Computed values

* MnInO3 (space group P63cm): r2SCAN meta-GGA maximum local magnetic moment 3.17 Bohr magnetons, magnetization 0.27 T, FM stabilisation energy against the most favourable competing order -72 meV per magnetic atom [measured: ordered moment = 3.25 μB (for Mn, at 1.5 K, by neutron diffraction, on a powder)]
* Cu<sub>5</sub>FeSc<sub>6</sub>O<sub>13</sub> (space group P3m1, trigonal): r²SCAN+U maximum local magnetic moment 4.04 Bohr magnetons, magnetization 0.00 T, FM stabilisation energy against the most favourable competing order -24 meV per magnetic atom
* SrFeSiO<sub>4</sub> (space group P1, triclinic): r²SCAN+U atomic volume 13.0 Å^3/atom
* Rb<sub>8</sub>Cu<sub>3</sub>Pd<sub>9</sub>S<sub>16</sub> (space group P2/m, monoclinic): r²SCAN+rVV10 formation energy from the elements -0.79 eV/atom
* Ag5AlS4 (space group Pc): r²SCAN+rVV10 density 5.84 g/cm3, decomposition energy ΔE<sub>d</sub> (compound minus competing phases) 34 meV atom⁻¹, cohesive energy (E<sub>coh</sub>) 3.58 eV/atom
* NiNb2N4 (space group P1): r2SCAN meta-GGA magnetic moment per atom 0.00 μB/atom
* Ti2FeRh2Sn2 (space group P-4m2): r2SCAN meta-GGA atomic volume 16.9 Å^3/atom
* Ti2Si2O7 (space group Fdd2): r²SCAN+U maximum local magnetic moment 0.70 Bohr magnetons, magnetization 0.00 T, FM stabilisation energy against the most favourable competing order -3 meV per magnetic atom
* CoZn<sub>2</sub>Si (space group P4<sub>2</sub>/mnm, tetragonal): r2SCAN meta-GGA density 6.20 g/cm3, decomposition energy ΔE<sub>d</sub> (compound minus competing phases) 193 meV atom⁻¹, cohesive energy (E<sub>coh</sub>) 3.13 eV/atom, Fermi-level density of states 0.07 per eV per atom
* YAgOTe (space group P4/nmm, tetragonal), (102) facet: r2SCAN meta-GGA ionisation energy 4.00 eV
* Th<sub>11</sub>Os<sub>14</sub>Ta<sub>4</sub>B<sub>2</sub>O<sub>20</sub> (space group P4/mmm, tetragonal), temperature: 1200: PET-MAD thermal expansion anisotropy (α<sub>max</sub> − α<sub>min</sub> along the cell axes) from 300 K to 1200 K in MD with a universal potential 2.9 ppm/K
* Sn3GeTe4 (space group R3m): r²SCAN+rVV10 density 6.32 g/cm3, decomposition energy ΔE<sub>d</sub> (compound minus competing phases) 20 meV atom⁻¹, cohesive energy (E<sub>coh</sub>) 3.27 eV/atom
* MgBeTe<sub>2</sub> (space group P3, trigonal): r²SCAN+rVV10 theoretical direct gap E<sub>g</sub>^dir 0.82 eV
* SiO<sub>2</sub> (space group Pnma, orthorhombic): r2SCAN meta-GGA compression modulus 217 GPa [measured: SiO2 (amorphous): bulk modulus = 36.9 GPa]
* GdCuZn<sub>2</sub>Cr<sub>8</sub>S<sub>16</sub> (space group R3m, rhombohedral): HSE06 hybrid DFT theoretical direct gap E<sub>g</sub>^dir 2.27 eV
* Mo2O5 (space group Pnna): r²SCAN+U formation energy from the elements -1.90 eV/atom